Crystal  Symmetry  Method  Cell volume per atom [Å³ per atom]  expt.
Ra4Hf3S10  I4/mmm  r²SCAN+rVV10  26.4  -
MnVTiN  #107  r2SCAN  11.6  -
C<sub>14</sub>H<sub>13</sub>NO<sub>5</sub>  #2  r²SCAN+rVV10  9.1  -
BaCuScTe2Se  Cmcm  r²SCAN+rVV10  27.0  -
AgCr2O6  P-1  r²SCAN+U  14.9  -
FeMgF<sub>4</sub>  #15  r²SCAN+U  11.2  -
V<sub>2</sub>PaInO<sub>8</sub>  #82  r2SCAN  11.5  -
AgPt<sub>3</sub>Pd<sub>12</sub>  #123  r2SCAN  15.1  -
AlY<sub>3</sub>Te  #12  r²SCAN+rVV10  28.7  -
Ag<sub>2</sub>SrGe<sub>2</sub>  #139  r2SCAN  21.5  volume = 21.49 Å³/atom (diffraction)
C<sub>2</sub>H<sub>2</sub>CdIN<sub>3</sub>S  #60  r²SCAN+rVV10  16.3  volume = 16.57 Å³/atom (293 K, diffraction)
BeRuTa  #189  r2SCAN  12.9  -
CrMo<sub>4</sub>V<sub>8</sub>  #12  r2SCAN  13.8  -
InNi<sub>6</sub>Nb  #123  r2SCAN  12.3  -
SnCrSr<sub>2</sub>O<sub>6</sub>  #123  r²SCAN+U  12.3  -
Nb<sub>2</sub>BaCs<sub>2</sub>O<sub>7</sub>  #12  r2SCAN  16.7  -
Sc4NiIrCu2  R-3m  r2SCAN  16.5  -
AlZn<sub>2</sub>La<sub>8</sub>  #12  r2SCAN  31.6  -
WNiB2  Pnma  r2SCAN  9.1  -
NiO2  R-3m  r²SCAN+U+rVV10  10.6  -
PuK<sub>2</sub>CsCl<sub>6</sub>  #146  r²SCAN+rVV10  35.5  -
Cs<sub>2</sub>SeCl<sub>6</sub>  #225  r²SCAN+rVV10  29.5  volume = 30.00 Å³/atom (diffraction)
In<sub>12</sub>Ag<sub>7</sub>Sr<sub>2</sub>  #174  r2SCAN  23.8  -
Co<sub>3</sub>MnNb<sub>2</sub>  #194  r2SCAN  13.2  -
TaAc<sub>2</sub>NaS<sub>6</sub>  #148  r²SCAN+rVV10  23.8  -
Bi<sub>3</sub>Ga<sub>3</sub>Zr<sub>10</sub>  #189  r2SCAN  22.0  -
Tl<sub>2</sub>FeSe<sub>2</sub>O<sub>6</sub>  #12  r²SCAN+U+rVV10  15.7  -
GaZnRhBa  #160  r2SCAN  23.9  -
Mg4InGa15  P4/mmm  r2SCAN  18.3  -
Ba4Sr3  I4/mmm  r2SCAN  62.8  -
RuFeLaSi<sub>2</sub>  #119  r2SCAN  17.4  -
K<sub>3</sub>HBr<sub>2</sub>  #164  r²SCAN+rVV10  31.0  -